Ga$_{3}$InTe$_{2}$Se$_{2}$ [#8] / GW (G0W0 from r2SCAN) / calculated band gap: 1.13 eV
Mn$_{2}$HfP$_{2}$ [#139] / r2SCAN+rVV10 / calculated band gap: 0.00 eV
Rh$_{3}$RuHf$_{4}$ [#139], (100) facet, 6.8 Å film / HSE / calculated band gap: 0.00 eV
La2AlSi [Amm2], (010) surface, 6.7 Å film / DFT-LDA / calculated band gap: 0.00 eV
Pd$_{2}$Te$_{2}$SeS [#156], two-dimensional structure, 3 layers / HSE06+D3(BJ) / calculated band gap: 0.00 eV
NiO2 [R-3m], sheet, 2 layers / HSE12 / calculated band gap: 3.34 eV
RhV$_{4}$ [#12], (001) facet, 15.7 Å film / HISS / calculated band gap: 0.00 eV
ZnHgTe$_{2}$ [#122] / HSE / calculated band gap: 0.96 eV
Ti$_{5}$Hf$_{7}$N$_{16}$ [#6] / HISS+SOC / calculated band gap: 2.10 eV
Ge2SSe [Pmc21] / rev-vdW-DF2 / calculated band gap: 0.91 eV [experiment: Ge2SSe (alloy, Pnma): band gap 1.28 eV (optical absorption)]
SnF$_{3}$ [#225], (001) facet, 8.7 Å film / HSE / calculated band gap: 5.09 eV
Al$_{2}$Ni [#139], (100) facet, 8.0 Å film / HSE03 / calculated band gap: 0.00 eV
GaTaO$_{4}$ (gallium orthotantalate) [#33] / HSE / calculated band gap: 4.82 eV [experiment: GaTaO4 (P2/c): band gap 4.61 eV (powder, diffuse reflectance)]
AsP$_{5}$ [#8] / sX-LDA / calculated band gap: 0.55 eV
Rh$_{2}$Ge, (100)-oriented slab, about 11 Å thick / HSEsol / calculated band gap: 0.00 eV
Pt$_{3}$GeBi$_{5}$ [#157], (10-10) facet, 22.7 Å film / HSE12 / calculated band gap: 0.00 eV
Mo$_{3}$W$_{6}$Nb$_{2}$ [#12], (110) facet, 8.8 Å film / HSE / calculated band gap: 0.00 eV
BaMgAg [Fmmm] / r2SCAN+rVV10 / calculated band gap: 0.00 eV
AuAgCs$_{2}$Te$_{2}$ [#187], (11-20) facet, 4.7 Å film / TASK / calculated band gap: 2.88 eV
La2Pt6Zn [P-3m1] / MGGAC / calculated band gap: 0.00 eV
Au$_{3}$Ni [#123], (110) facet, 4.1 Å film / HSE / calculated band gap: 0.00 eV
D022 niobium trialuminide / HSE / calculated band gap: 0.00 eV [experiment: NbAl3 (tI8 (Al3Ti type), I4/mmm): band gap 0 eV (a metal, no gap)]
RbCsTe [#129] / optB88-vdW / calculated band gap: 1.69 eV
InGa3P3As [R3m], (11-20) surface, 4.0 Å film / HSE / calculated band gap: 2.51 eV
KCsC$_{2}$ [#62] / DFT-LDA / calculated band gap: 3.24 eV
Pd$_{4}$Pt$_{3}$Hf [#71], (010) facet, 9.9 Å film / HSE / calculated band gap: 0.00 eV
CoRuMgSi [#216] / r2SCAN+rVV10 / calculated band gap: 0.00 eV
GaZnBa [#62], (010) facet, 9.7 Å film / vdW-DF-cx / calculated band gap: 0.00 eV
Bi$_{2}$Sb$_{3}$GaTe$_{9}$ [#8], two-dimensional structure, 2 layers / PBEsol+D3 / calculated band gap: 0.24 eV
GaAl4As3Sb2 [I-4m2], (100) surface, 6.2 Å film / HSE / calculated band gap: 0.52 eV
Mo$_{3}$Ta$_{4}$ [#12] / r²SCAN / calculated band gap: 0.00 eV
MoV [#227], (111) facet, 10.5 Å film / HSE / calculated band gap: 0.00 eV